Task: estimate the r2SCAN result for SrPbO<sub>2</sub> (space group R-3m, No. 166) (at a pressure of 4 GPa).
Answer: average volume per atom 16.8 Å³/atom

Q: What does rVV10 give for AlB<sub>2</sub>N<sub>3</sub> (space group R32, No. 155)?
A: The average volume per atom is 10.5 Å³/atom.

Q: What does r2SCAN give for TaTi<sub>2</sub>C<sub>2</sub>Si (space group P-6m2, No. 187)?
A: The average volume per atom is 12.3 Å³/atom.

Q: What does r2SCAN give for In<sub>6</sub>GaP<sub>5</sub>As<sub>2</sub> (space group I4mm, No. 107) (biaxially strained by +2.4% in the (001) plane)?
A: The average volume per atom is 21.4 Å³/atom.

Q: What does PBE+D3(BJ) give for MoCl (space group R-3m, No. 166)?
A: The average volume per atom is 17.0 Å³/atom.

Task: estimate the LDA result for LaCo<sub>2</sub>As<sub>2</sub> (space group I4/mmm, No. 139) (biaxially strained by -1.5% in the (001) plane).
Answer: average volume per atom 16.3 Å³/atom
Experimentally, unstrained LaCo2As2 (I4/mmm) has a volume of 17.21 Å³/atom (298 K, diffraction).

Task: estimate the r2SCAN result for Ca<sub>2</sub>SnPI<sub>3</sub> (space group P4/mmm, No. 123).
Answer: average volume per atom 34.2 Å³/atom

Q: What does PET-OMat-S (machine-learned potential) give for Hf<sub>3</sub>Nb<sub>2</sub>N<sub>5</sub> (space group R-3m, No. 166) (+0.5% [1-100] uniaxial strain)?
A: The average volume per atom is 11.4 Å³/atom.

Q: What does PET-OMat-S (machine-learned potential) give for RuNi3Cu2Al4 (space group P3m1)?
A: The average volume per atom is 13.9 Å³/atom.

Task: estimate the PBE result for InBi (indium bismuthide) (space group P4/nmm, No. 129) (+2.4% [001] uniaxial strain).
Answer: average volume per atom 31.6 Å³/atom
In experiments on unstrained InBi (P4/nmm), the volume is 29.88 Å³/atom (diffraction).

Task: estimate the PBE result for Ga<sub>4</sub>AsSb<sub>3</sub> (space group Amm2, No. 38).
Answer: average volume per atom 28.4 Å³/atom

Task: estimate the PBE+D3(BJ) result for WZrSe<sub>4</sub> (space group P-6m2, No. 187).
Answer: average volume per atom 22.0 Å³/atom

Q: What does SevenNet-0 (machine-learned potential) give for TiO<sub>2</sub> (titania) (space group P6<sub>2</sub>22, No. 180) (biaxially strained by -3% in the (11-20) plane)?
A: The average volume per atom is 19.7 Å³/atom.
Experimentally, unstrained TiO2 (P42/mnm) has a volume of 10.38 Å³/atom (diffraction).

Q: What does EAM (force field) give for Mo<sub>6</sub>CoAg (space group Pm-3, No. 200) (biaxially strained by +1.6% in the (001) plane)?
A: The average volume per atom is 16.4 Å³/atom.

Task: estimate the MACE-MPA-0 (machine-learned potential) result for Ga<sub>2</sub>InAlP<sub>4</sub> (space group P3m1, No. 156).
Answer: average volume per atom 22.3 Å³/atom

Task: estimate the LDA result for MnS (manganese(II) sulfide) (space group I-4m2, No. 119).
Answer: average volume per atom 18.1 Å³/atom
In the lab, MnS (F-43m) shows a volume of 21.95 Å³/atom (diffraction).

Task: estimate the PBE+D3(BJ) result for HfTe<sub>2</sub> (hafnium ditelluride) (space group P-3m1, No. 164).
Answer: average volume per atom 28.5 Å³/atom

Task: estimate the PBE+D3(BJ) result for LiBO2 (space group I-42d) (-1% uniaxial strain along [001]).
Answer: average volume per atom 7.2 Å³/atom
Experiment gives unstrained LiBO2 (P21/c) a volume of 9.26 Å³/atom (diffraction).

Task: estimate the PET-MAD-S 1.6 (machine-learned potential) result for MoWN2 (space group P-6m2) (+2.4% biaxial strain in the (10-10) plane).
Answer: average volume per atom 10.4 Å³/atom

Q: What does PET-OMAD-S (machine-learned potential) give for RhPtPb4 (space group I422)?
A: The average volume per atom is 22.4 Å³/atom.

Task: estimate the LDA result for Sn4SiGe5 (space group Imm2) (+3% biaxial strain in the (001) plane).
Answer: average volume per atom 26.7 Å³/atom

Q: What does PET-MAD-S 1.6 (machine-learned potential) give for L10 NiZn (biaxially strained by +1% in the (001) plane)?
A: The average volume per atom is 11.5 Å³/atom.
Experiment gives unstrained NiZn (P4/mmm) a volume of 12.19 Å³/atom (diffraction).

Q: What does GFN1-xTB (tight binding) give for SnSi11 (space group Cm)?
A: The average volume per atom is 22.6 Å³/atom.

Q: What does PW91 give for CeTe (cerium monotelluride) (space group Fm-3m, No. 225)?
A: The average volume per atom is 32.1 Å³/atom.
In the lab, it shows a volume of 31.95 Å³/atom (diffraction).

Task: estimate the PBEsol result for Ca<sub>2</sub>Hg<sub>3</sub>Ge (space group R-3m, No. 166) (+3% [11-20] uniaxial strain).
Answer: average volume per atom 23.9 Å³/atom

Q: What does rSCAN give for Hf<sub>2</sub>ZrTiO<sub>8</sub> (space group P-4m2, No. 115)?
A: The average volume per atom is 13.3 Å³/atom.

Task: estimate the PBE result for KLiO (space group P6<sub>3</sub>/mmc, No. 194).
Answer: average volume per atom 14.3 Å³/atom

Task: estimate the rigid-ion Morse (force field) result for Zn4SnSiO8 (space group F-43m).
Answer: average volume per atom 10.5 Å³/atom

Q: What does PET-OMat-S (machine-learned potential) give for CsGaS<sub>2</sub>-mC16 (+0.5% [010] uniaxial strain)?
A: The average volume per atom is 33.2 Å³/atom.
As measured, unstrained CsGaS2 (C2/c) has a volume of 30.83 Å³/atom (diffraction).

Task: estimate the PET-OMAD-S (machine-learned potential) result for Ba<sub>2</sub>LaTaO<sub>6</sub> (space group R-3, No. 148) (at a pressure of 16 GPa).
Answer: average volume per atom 14.4 Å³/atom

Task: estimate the GFN1-xTB (tight binding) result for 2H-elemental silver.
Answer: average volume per atom 18.9 Å³/atom
In experiments on it, the volume is 17.81 Å³/atom (diffraction).

Task: estimate the PET-MAD-S 1.6 (machine-learned potential) result for Mg<sub>2</sub>Cd<sub>2</sub>SeTe<sub>3</sub> (space group Amm2, No. 38) (-1% [001] uniaxial strain).
Answer: average volume per atom 32.6 Å³/atom